2H-SnS₂, nanosheet, 5 monolayers by HSE06@PBE → theoretical direct gap E_g,dir 2.453 eV [observed: bulk SnS2 (CdI2 type, P-3m1): smallest direct gap = 2.88 eV (single crystal, forbidden direct transitions, optical absorption)]
HfZrS₂Te₂ (P3m1), neutral hafnium vacancy (V_Hf), vs. pure elements, 24 atoms/cell by r²SCAN+D3(BJ) → formation enthalpy 5.15 eV
WC-type VN (P6̄m2), (112̄0) facet, t_film = 9.5 Å by LDA → surface formation energy 4.01 J m-2
Pt₂Al₃ (P3̄m1), neutral platinum vacancy (V_Pt), supercell of 30 atoms, under aluminum-rich conditions by GGA-PBEsol → formation enthalpy 0.69 eV
MgTiO3 (C2/m), (001) surface, 17.8 Å film by r²SCAN → theoretical direct gap E_g,dir 2.527 eV [observed: bulk MgTiO3 (R-3): band gap = 3.7 eV (298 K)]
Hg4Se3Te (P3m1), Bi substituting for Hg (site 1 of 4), 1 in 16 by PET-OMat-S (machine-learned potential) → substitution energy 0.32 eV
NiPdGe2 (Pmn21), (100) surface, 5.3 Å film by GGA-PBEsol → density of states N(E) averaged over approximately E_F ± 0.2 eV 0.452 states/eV per atom
CsLuS2 (R-3m), (11-20) surface, 6.0 Å film by r²SCAN → avg. NN distance r_NN 2.830 Å, film thickness measured between the outermost atomic centers 5.098 Å, closest atom–atom distance 2.535 Å
ZrAgZnC₂ (I4̄m2), (100) facet, t_film = 8.1 Å by r²SCAN+D3(BJ)-ATM → surface formation energy 0.85 J m-2
Ge (Ia-3) by GGA-PBE → volume 21.9 A^3/atom [observed: Ge (Fd-3m): volume = 22.64 Å³/atom (298 K, diffraction)]
ordered WSe₀.₅Te₁.₅ (C2/m), nanosheet, 2 monolayers by LDA → VBM depth below vacuum 4.81 eV
MnB₂VO₆ (R3̄), antimony replacing vanadium (Sb_V), substitution level 1/4 by r²SCAN (remark: doubtful) → density of states N(E) averaged over approximately E_F ± 0.4 eV 0.184 states/eV per atom, spin polarisation near the Fermi level 100 %
ZrSnS2Te2, sheet by GGA-PBE → density of states N(E) averaged over approximately E_F ± 0.4 eV 0.285 states/eV per atom
IrO₂ (P4₂/mnm), (110) facet, t_film = 16.0 Å by GGA-PBE → density of states N(E) averaged over approximately E_F ± 0.2 eV 0.611 states/eV per atom
FePtGeSi (P2₁), (100) facet, t_film = 9.4 Å by GGA-PBE (remark: doubtful) → WF 4.66 eV
TiSiC2 (P3m1) by GGA-PBEsol → unit cell dimension a 3.241 Å, c lattice constant 5.044 Å, density ρ 3.617 g cm⁻³, avg. NN distance r_NN 1.912 Å, closest atom–atom distance 1.879 Å
B2 FeAl, (110) facet, t_film = 4.1 Å by GGA-PBE → surface formation energy 1.73 J m-2
chalcopyrite ZnGeAs2 (I-42d) by GGA-PBEsol → unit cell dimension a 5.660 Å, c lattice constant 11.20 Å [observed: a = 5.67, c = 11.14 Å (chalcopyrite)]
TlGaPAs (R3m), (112̄0) facet, t_film = 6.2 Å by GGA-PBEsol → theoretical direct gap E_g,dir 0.494 eV
β-Nb₂N (P3̄1m), neutral oxygen in an interstitial position (Oᵢ), cell size N_atoms = 27 by GGA-PBE → displacement d_max of the most displaced host atom 0.064 Å
cristobalite-type AlPO₄ (I4̄), (100) facet, t_film = 10.2 Å by PBE+D3(BJ) (remark: doubtful: it includes the strain energy of another functional's geometry) → surface formation energy 1.17 J m-2
ordered Ge₀.₂₅Si₀.₇₅O₂ (Cmmm), nitrogen replacing oxygen (N_O) (site 3 of 3), N doping level: 12.5% by r²SCAN → theoretical widest gap in the density of states around E_F 1.774 eV, theoretical E_LUMO − E_HOMO 1.693 eV
rock-salt AgCl (Fm3̄m), (001) facet, t_film = 16.8 Å by GGA-PBE → avg. NN distance r_NN 2.783 Å, film thickness measured between the outermost atomic centers 14.15 Å
La₂YLuO₆ (Cm) by GGA-PBE → average nearest-neighbor distance around La (CN = 7) 2.519 Å, average nearest-neighbor distance around Y (CN = 7) 2.405 Å